First-principles data

monoclinic La4BiTeSe2 (space group P2/m) by r²SCAN+rVV10 → permittivity at 633 nm (ε1) 4.5, permittivity at 633 nm (ε2) 4.4
MnFe4SiB2 (space group I4/mcm) by r²SCAN → electrons per atom (filled shells, Mn 3d) 5.8, band centre from the Fermi level (filled shells, Mn 3d) -2.66 eV, electrons per atom (filled shells, Fe 3d) 6.8, band centre from the Fermi level (filled shells, Fe 3d) -2.89 eV, electrons per atom (filled shells, Si 3p) 3.2, band centre from the Fermi level (filled shells, Si 3p) -4.67 eV
monoclinic LiCd2InS4 (space group Cm) by r²SCAN shifted to the HSE06 gap → refractive index at long wavelengths 2.22, electronic permittivity 4.93, refractive index at 589 nm 2.36, birefringence at long wavelengths 0.030, birefringence at 589 nm 0.033, onset of direct absorption at 1 per μm 2.43 eV
monoclinic CdReO4I (space group C2/m) by HSE06 → computed least direct gap 3.00 eV, computed band gap with spin-orbit coupling 2.88 eV, computed least direct gap with spin-orbit coupling 2.90 eV
orthorhombic calcium indium sulfide (space group Cccm) by r²SCAN → volume 24.5 Å³/atom [experiment: CaIn2S4 (Fd-3m): volume = 22.33 Å³/atom (diffraction)]
Cs2(O2)(OH) (space group Fmmm) by r²SCAN → energy above hull 33 meV/atom, cohesive energy 3.18 eV/atom, density 4.24 g/cm³
orthorhombic CH7F5N4Zr (space group Pnma) by r²SCAN+rVV10 → mean Bader basin volume (Zr) 9.5 Å³, mean Bader basin volume (C) 4.4 Å³, mean Bader basin volume (N) 15.7 Å³, mean Bader basin volume (H) 3.0 Å³, mean Bader basin volume (F) 15.2 Å³
orthorhombic KCaH3 (space group Pnma) by r²SCAN → computed least direct gap 3.82 eV
tetragonal SrMg4Sn3 (space group P4/mmm) by r²SCAN → mean Bader charge (Sr) 1.43 e, mean Bader charge (Mg) 1.49 e, mean Bader charge (Sn) -2.46 e
monoclinic Ag2PtCl2F4 (space group C2/m) by r²SCAN → nearest neighbours (Pt–F) 1.96 Å, nearest neighbours (Pt–Cl) 2.31 Å, nearest neighbours (Ag–F) 2.52 Å
orthorhombic Ca2NiRh4B4 (space group Fmmm) by r²SCAN → elastic constant (C11) 360 GPa, elastic constant (C12) 75.6 GPa, elastic constant (C13) 86.9 GPa, elastic constant (C22) 218 GPa, elastic constant (C23) 112 GPa, elastic constant (C33) 388 GPa
orthorhombic CoGa2Al (space group Cmcm) by r²SCAN → electrons per atom (filled shells, Co 3d) 8.0, band centre from the Fermi level (filled shells, Co 3d) -2.12 eV, electrons per atom (filled shells, Ga 4s) 1.0, band centre from the Fermi level (filled shells, Ga 4s) -6.86 eV, electrons per atom (filled shells, Ga 4p) 2.2, band centre from the Fermi level (filled shells, Ga 4p) -4.52 eV
orthorhombic YMo2F11 (space group Ibam) by r²SCAN+U → mean Bader charge (Y) 2.46 e, mean Bader charge (Mo) 2.69 e, mean Bader charge (F) -0.71 e
cubic arsenic (space group Pm-3m) by r²SCAN → permittivity at 633 nm (ε1) -56, permittivity at 633 nm (ε2) 16
rhombohedral SrY3(BO3)4 (space group R32) by r²SCAN → electrons per atom (filled shells, Y 4d) 1.1, band centre from the Fermi level (filled shells, Y 4d) -3.07 eV, electrons per atom (filled shells, B 2p) 1.0, band centre from the Fermi level (filled shells, B 2p) -4.11 eV, electrons per atom (filled shells, O 2p) 4.9, band centre from the Fermi level (filled shells, O 2p) -2.49 eV
rhombohedral Cs4RbK3Cl8 (space group R-3m) by r²SCAN+rVV10 → energy above hull 31 meV/atom, cohesive energy 3.36 eV/atom, density 2.92 g/cm³
BOS (space group P1) by r²SCAN+rVV10 → gap slope with pressure -328 meV/GPa, computed gap slope with log volume 4.95 eV, computed least direct gap slope with log volume -0.78 eV, hydrostatic bulk modulus 15.1 GPa
tetragonal YPt7Sn2P2 (space group I4/mmm) by r²SCAN (remark: metallic, and in good metals electrons carry most of the heat) → bulk over shear modulus 2.95, longitudinal sound speed 4.09 km/s, transverse sound speed 1.98 km/s, mean sound speed 2.22 km/s, Debye temperature 247 K, minimum lattice thermal conductivity 0.63 W/(m K)
tetragonal HfNb4Mn5 (space group P4/mmm) by r²SCAN → mean interband ε2 from 800 to 2500 nm 19
rhombohedral hafnium metal (space group R-3m) by r²SCAN (remark: metallic, and in good metals electrons carry most of the heat) → bulk over shear modulus 1.90, longitudinal sound speed 3.76 km/s, transverse sound speed 2.09 km/s, mean sound speed 2.33 km/s, Debye temperature 246 K, minimum lattice thermal conductivity 0.55 W/(m K) [experiment: Hf (P63/mmc): longitudinal speed of sound = 3840 m/s, or 3.84 km/s (polycrystal); Hf (hcp (α), P63/mmc): Debye temperature = 256 K (0 K); Hf (hcp, P63/mmc): transverse speed of sound = 2000 m/s]
tetragonal RuPd2In3 (space group P4/mmm) by r²SCAN → permittivity at 633 nm (ε1) -5.8, permittivity at 633 nm (ε2) 12
monoclinic Y(IO3)3 (space group P21/c) by r²SCAN → electrons per atom (filled shells, Y 4d) 1.1, band centre from the valence band top (filled shells, Y 4d) -3.25 eV, electrons per atom (filled shells, I 5p) 2.2, band centre from the valence band top (filled shells, I 5p) -4.89 eV, electrons per atom (filled shells, O 2p) 4.9, band centre from the valence band top (filled shells, O 2p) -2.13 eV
monoclinic BaCuMnSe3 (space group P21/m) by r²SCAN → log moment slope with log volume 0.51, hydrostatic bulk modulus 43.2 GPa
C8H10ClN3O (space group P-1) by r²SCAN+rVV10 → energy above hull 214 meV/atom, cohesive energy 4.71 eV/atom, density 1.47 g/cm³